Computed values

At the GFN1-xTB (tight binding) level, ordered GaP0.25As0.75 in No. 6 (external pressure of 2 GPa) shows a cell volume per atom of 22.8 Å^3/atom.
At the DFT (r2SCAN) level, HfAl2PbO6 in No. 155 shows a direction-averaged hole mass m_h (harmonic mean) of 1.300 m0.
According to DFT-PBEsol, NaZnAs in P4/nmm has a D_calc of 4.529 g/cm³, a mean nearest-neighbour distance of 2.726 angstrom, a unit-cell edge length a of 4.120 angstrom, a cell parameter along the c axis of 7.052 angstrom and an average nearest-neighbor distance at the 4-coordinate As site of 2.569 angstrom. As measured, NaZnAs (P4/nmm) has a = 4.176, c = 7.088 Å (C38).
According to DFT-PBE, Er4Ni2B5 in Pmm2 has a unit-cell edge length a of 3.794 angstrom, a cell length b of 11.96 angstrom and a cell parameter along the c axis of 3.781 angstrom.
According to DFT (LDA), CoPS3 in No. 12 has a total magnetic moment per atom of 0.00 μB per atom.
According to DFT-PBEsol, α-NiS in P63/mmc (+2% biaxial strain in the (0001) plane) has a cell volume per atom of 13.0 Å^3/atom. In the lab, unstrained NiS (P63/mmc) shows a volume of 13.60 Å³/atom (diffraction).
According to GW (G0W0@PBE), AlInO3 in R3c has a computed E_g^dir of 4.399 eV.
According to Stillinger-Weber (force field), HgZnTe2 in R3m (+1.2% biaxial strain in the (11-20) plane) has a cell volume per atom of 31.3 Å^3/atom.
At the DFT-PBE level, ordered CoGe0.5Si0.5 in No. 123 (external pressure of 8 GPa) shows a unit-cell edge length a of 2.734 angstrom, a cell parameter along the c axis of 6.034 angstrom, a D_calc of 8.046 g/cm³, a mean nearest-neighbour distance of 2.409 angstrom and an average nearest-neighbor distance at the 12-coordinate Co site of 2.547 angstrom.
At the GW (G0W0@PBE) level, ordered In0.5Al0.5N in No. 156 (biaxial ε_∥ = +1%, (0001) plane) shows a computed E_g^dir of 1.535 eV. Measurements on In0.5Al0.5N (alloy, wurtzite, P63mc) find an optical gap of 2.56 eV (film, sputtered on sapphire, degenerate n-type 10^20-10^21 cm-3, Burstein-Moss shifted).
According to DFT (r2SCAN), WTa5N3 in No. 8 (biaxial ε_∥ = -1%, (100) plane) has a unit-cell edge length a of 5.308 angstrom, a cell length b of 9.018 angstrom, a cell parameter along the c axis of 4.887 angstrom, a D_calc of 16.05 g/cm³, a mean nearest-neighbour distance of 2.118 angstrom and a smallest first-neighbour distance of nitrogen of 2.084 angstrom.
At the DFT-PBE level, MoNbN2 in No. 164 (at the lattice parameters of WMoN2) shows an average DOS within approximately ±0.4 eV of the Fermi level of 0.364 states/eV per atom.
At the DFT-PBE level, Ba2SnTiO6 in R-3m (on the lattice of Pb2SnTiO6) shows a mean nearest-neighbour distance of 2.172 angstrom and an average nearest-neighbor distance at the 3-coordinate Ba site of 2.872 angstrom.
At the PBE+D3(BJ) level, Nb2PAsS6 in No. 8 shows a D_calc of 4.104 g/cm³, a mean nearest-neighbour distance of 2.217 angstrom, a unit-cell edge length a of 5.711 angstrom, a cell length b of 11.22 angstrom, a cell parameter along the c axis of 6.430 angstrom and a conventional-cell β of 108.0 °.
According to SCAN, a nanosheet of GeTaVS6 (in-plane uniaxial ε = +1.5%, ⊥ shortest lattice translation) has an ionization potential (IP) of 5.68 eV.
According to DFT-PBEsol, a sheet of V2Se3Te (-2.4% biaxial strain in its plane) has a maximum spin magnetic moment on a single atom of 0.840 μB, a strain energy of 13.14 meV/atom and an average in-plane stress σ_2D (+ tensile, − compressive) of -2.714 N/m.
According to DFT-PBE, TaRuSr2O6 in No. 123 (remark: doubtful: it includes the strain energy of another functional's geometry) has a formation energy per atom of -2.41 eV atom⁻¹.
According to PET-OMAD-S (machine-learned potential), Pd2Ge in No. 194 (external pressure of 6 GPa) has a cell volume per atom of 14.1 Å^3/atom.
According to RPBE, Sn2O in No. 164 has an average DOS within approximately ±0.2 eV of the Fermi level of 0.473 states/eV per atom and an average electron speed at the Fermi level of 8.708 10⁵ m/s.
At the SCAN level, NbTiO4 in P21/c (remark: doubtful: it includes the strain energy of another functional's geometry) shows a formation energy per atom of -3.13 eV atom⁻¹.
According to DFT-PBE, Co4SiP8 in No. 88 has a formation energy per atom of -0.24 eV atom⁻¹.
According to DFT-PBE, Mn2FePt9 in P4/mmm has an average DOS within approximately ±0.4 eV of the Fermi level of 0.796 states/eV per atom, a spin polarization P close to the Fermi level of 4.26 % and a maximum spin magnetic moment on a single atom of 3.832 μB.
At the DFT (r2SCAN) level, MoNb2O6 in No. 136 (-2.25% [001] uniaxial strain, lateral dimensions fixed) shows an average DOS within approximately ±0.4 eV of the Fermi level of 0.350 states/eV per atom, a strain energy of 7.856 meV/atom and a uniaxial stress (tension positive) of -9.586 GPa.
At the DFT-PBEsol level, ReV2NbZr2 in No. 12 (biaxial ε_∥ = -3%, (010) plane) shows a computed band gap of 0.00 eV.